DFT results

1. beta-FeB: PBE+D3 net spin moment 0.6 Bohr magnetons per atom; vs expt.: net moment 0.55 μB/atom (from magnetic isotherms, on a polycrystal)
2. Sc₅Sn₃ (P6₃/mcm, No. 193): vdW-DF3-opt2 net spin moment 0.0 Bohr magnetons per atom
3. MnI2 (P-3m1): vdW-DF-cx formation energy -0.4 eV atom⁻¹; vs expt.: formation enthalpy -59 kcal/mol (298 K)
4. wolframite-type MgWO₄: PBEsol, under hydrostatic pressure K0 142 GPa; vs expt.: bulk modulus 160 GPa (wolframite, powder, high-pressure x-ray diffraction)
5. La₂Zr₂O₇ (Fd3̄m, No. 227): rev-vdW-DF2 a-axis length 10.806 Å; vs expt.: a = 10.793 Å (298 K)
6. Bi₁₂GeO₂₀ (I23, No. 197): DFT-LDA high-frequency relative permittivity 6.54
7. L12 Ni₃Al: r²SCAN K0 203 GPa; vs expt.: bulk modulus 179 GPa (from single-crystal elastic moduli)
8. Cu₂CdSiS₄ (Pmn2₁, No. 31): optB86b-vdW formation energy -0.5 eV atom⁻¹
9. AgBiP₂S₆ (P1̄, No. 2): r²SCAN (remark: it relaxed far from the starting structure) binding energy per atom relative to free atoms 3.31 eV atom⁻¹
10. strontiofluorite (SrF₂): DFT-LDA a-axis length 5.664 Å; vs expt.: a = 5.78 Å
11. Heusler Mn2VGa (Fm-3m): vdW-DF-cx net spin moment 0.5 Bohr magnetons per atom; vs expt.: saturation moment per atom 0.45 μB (polycrystal, 5 K, SQUID VSM magnetisation)
12. hcp Ho (P63/mmc): DFT-LDA a-axis length 3.454 Å, c-axis lattice parameter 5.408 Å; vs expt.: a = 3.577, c = 5.616 Å